Calculated properties

According to GGA-PBE, Ag4In7Sn [No. 215] has a calculated density of 7.514 g/cm^3, an avg. NN distance r_NN of 2.895 Å, a lattice parameter a of 6.689 Å and a mean bond length between the Ag site and its 8 nearest neighbours of 2.896 Å. According to HSE06@PBE, Na2Cd3Te4 [No. 215] has a computed band gap of 1.7 eV. At the GGA-PBE level, Sr2MgB2O6 [C2/m] (-0.75% biaxial strain in the (010) plane) shows a lattice parameter a of 9.057 Å, a unit cell dimension b of 5.207 Å, a unit-cell edge length c of 6.149 Å, a calculated density of 4.143 g/cm^3, an avg. NN distance r_NN of 1.670 Å and a shortest O–X distance (X in the first shell) of 1.380 Å. In experiments on Sr2MgB2O6 (C2/m), a = 9.046, b = 5.158, c = 6.103 Å (single crystal, 113 K, single-crystal X-ray diffraction, on the paper's own axes). At the GFN1-xTB (tight binding) level, MoWS2Se2 [P3m1] (remark: doubtful: it relaxed to a cell whose proportions differ from the given one's by over 8%) shows an atomic volume of 18 Å^3/atom. At the PET-OMat-S+D3(BJ) (machine-learned potential) level, MoSSe [No. 156] (+1% (0001) biaxial strain) shows a strain energy of 2.685 meV atom⁻¹ and a mean in-plane stress σ_∥ (positive = tensile) of 2.297 GPa. At the PET-OMat-S (machine-learned potential) level, In4AlP3As2 [No. 160] shows a ΔH_f of -0.3 eV atom⁻¹. At the GGA-PBE level, Cu5Ge2 [No. 166] (-2.4% (0001) biaxial strain) shows an atomic volume of 14 Å^3/atom. According to MACE-MPA-0+D3(BJ) (machine-learned potential), HfGe2SiO8 [Cmmm] has a lowest optical-branch frequency at the BZ center (negative for an imaginary mode) of 98.42 cm⁻¹.